First-principles data

formula	symmetry	case	theory	remark	result	experiment
β-NaS	P6_3/mmc, #194	-1.5% isotropic strain within the (11-20) plane	DFT (PBEsol)	doubtful	ε(0) 7.7	-
SiPd	I-4m2	-	DFT (PBE)	-	crystallographic density D_x 7.068 g/cc; average nearest-neighbor distance ⟨d_NN⟩ 2.511 angstrom; unit cell dimension a 4.838 angstrom; unit-cell edge length c 2.700 angstrom; Pd-site bond length averaged over the 6 nearest neighbours 2.574 angstrom	SiPd (MnP type, Pnma): density 7.693 g/cm³ (X-ray density)
Ba3In2O3Se3	Imm2, #44	-	DFT (PBEsol)	-	hole effective mass (harmonic mean over directions) 0.583 m0	-
Pd2Fe3	R-3m, #166	-	DFT (PBE)	-	crystallographic density D_x 9.257 g/cc; average nearest-neighbor distance ⟨d_NN⟩ 2.580 angstrom; unit cell dimension a 2.742 angstrom; unit-cell edge length c 31.45 angstrom; Fe-site bond length averaged over the 12 nearest neighbours 2.669 angstrom	-
ReTe2	Pa-3, #205	(110) plane strained biaxially by +1.6%, remaining dimensions unchanged	DFT (PBE)	-	magnetic moment per atom 0.28 Bohr magnetons per atom	-
ZrO2	P42/nmc	-	PET-MAD-S 1.6 (machine-learned potential)	-	atomic volume 11.3 Å^3/atom	volume 11.16 Å³/atom (diffraction)
cubic double perovskite Sr2ZnMoO6	-	-1% axial strain in the [001] direction	DFT (LDA)	-	crystallographic density D_x 6.081 g/cc; average nearest-neighbor distance ⟨d_NN⟩ 2.065 angstrom; shortest center-to-vertex distance in the O coordination polyhedron 1.875 angstrom; longest O–neighbour distance in the first coordination sphere 2.025 angstrom; average Poisson strain 0.335 %	-
Ti2V2CN	I-4m2	-	PET-OMat-S (machine-learned potential)	-	formation energy per atom -0.80 eV atom⁻¹	-
B1 LiCl	-	+0.8% axial strain in the [001] direction	DFT (PBEsol)	-	ε(0) 11.6	unstrained LiCl (Fm-3m): static permittivity 11.95
NbAs	I41md	+2% biaxial strain in the (001) plane, other dimensions held	LAK	-	calculated E_gap 0.00 eV	unstrained NbAs (I41md): band gap 0 eV (metallic, no gap)
In4P2AsSb	R3m	-	MACE-MPA-0 (machine-learned potential)	-	atomic volume 29.6 Å^3/atom	-
MgLu2Ga	Fm-3m, #225	-	MACE-MPA-0 (machine-learned potential)	-	bulk elastic modulus 56 GPa	-